[G0W0@HSE06] Sn3MgCs2Se8 in P212121, No. 19, structure relaxed with r2SCAN+rVV10: calculated band gap E_g = 2.87 eV; vs experimental value: band gap = 1.92 eV (orthorhombic)
[B3LYP] α-CoI2 (remark: it relaxed far from the starting structure): spin moment at the Co site = 2.61 Bohr magnetons
[HISS] SrHI3O9 in P21/c, No. 14, structure relaxed at the r²SCAN level: calculated band gap E_g = 5.23 eV
[B3LYP] 1T-PtS2 in P-3m1 (remark: it relaxed far from the starting structure): lattice parameter a = 3.584 Å, c-axis lattice parameter = 9.375 Å; vs experimental value: a = 3.54, c = 5.02 Å (CdI2 type (C6))
[OFR2] diamond-cubic Ge: volume = 22.5 Å³ per atom; vs experimental value: volume = 22.63 Å³/atom (diffraction)
[DFT-HSE06] cadmoselite (CdSe): optical dielectric constant = 5.98; vs experimental value: electronic permittivity = 6.4
[AM05] CaCl2-type CaBr2: volume = 33.2 Å³ per atom; vs experimental value: volume = 32.74 Å³/atom (diffraction)
[DFT-r2SCAN] Ruddlesden-Popper TiSr2O4: highest zone-center phonon frequency with LO-TO splitting = 723 cm^-1